First-principles data

crystal, space group, system, functional, remark, result, experiment
PbSnS2, Pmc21, -, rev-vdW-DF2, -, V/N 25.3 Å3/atom, -
CoAuNi2Si4, Pm, -3% biaxial strain in the (001) plane, DFT (PBE), -, "near-Fermi-level density of states (DOS, window half-width ≈ 0.2 eV) 0.333 states/eV per atom", -
anatase TiO₂, I4₁/amd, -, DFT (PBEsol), -, total (electronic + ionic) dielectric constant 48.6, static permittivity 31 (anatase)
RuPdGeSi, P2₁, -, DFT (r2SCAN), -, V/N 14.0 Å3/atom, -
WReSe₄, -, nanosheet, vdW-DF2, -, E_vac − EF 4.53 eV, -
Bi2VAsO8, I-4, -0.8% biaxial strain in the (110) plane, DFT (PBEsol), doubtful, electron effective mass m* 2.32 m_e, -
ordered In₀.₂₅Al₀.₇₅As₀.₂₅Sb₀.₇₅, R3m, keeping the GaAl₃AsSb₃ lattice, DFT (PBE), -, mean NN distance 2.599 Å; avg. NN distance at the In site (4 neighbors) 2.752 Å, -
InS, C2/m, -, DFT-LDA, -, calculated minimum vertical band gap 1.312 eV, "InS (Pnnm): smallest direct gap 2.45 eV (single crystal, 290 K, electroreflectance)"
HfSnS₄, -, "nanosheet, uniaxial strain of +4.5% parallel to the shortest primitive vector", DFT-LDA, -, IP 6.72 eV, -
LaLiO₂, P3m1, -, SevenNet-0 (machine-learned potential), -, ΔHf -2.73 eV/atom, -
In₂GaN₃, P3m1, -, SevenNet-l3i5 (machine-learned potential), -, V/N 14.6 Å3/atom, -
MgCdW2O8, P2, -, PET-OMat-S (machine-learned potential), -, lowest ω_opt(Γ) (< 0 if imaginary) 93.44 cm^-1, -
4H-SrMnO₃, -, -, DFT (PBEsol), not the ground state, total magnetic moment per atom 0.60 μB per atom, -
Sb2Te3, -, "sheet, -0.8% uniaxial strain along a shortest lattice vector", DFT (PBE), -, lowest ω_opt(Γ) (< 0 if imaginary) 44.48 cm^-1, -
TiHf₃C₃N, R3m, -, MACE-MPA-0 (machine-learned potential), -, V/N 11.9 Å3/atom, -
Pd₃NiGeSi₃, Pm, -, DFT (r2SCAN), -, density 7.692 g/cm^3; mean NN distance 2.400 Å; lattice parameter along the a axis 5.563 Å; b 3.426 Å; c 6.058 Å; angle between the a and c axes of the conventional cell 90.40 °, -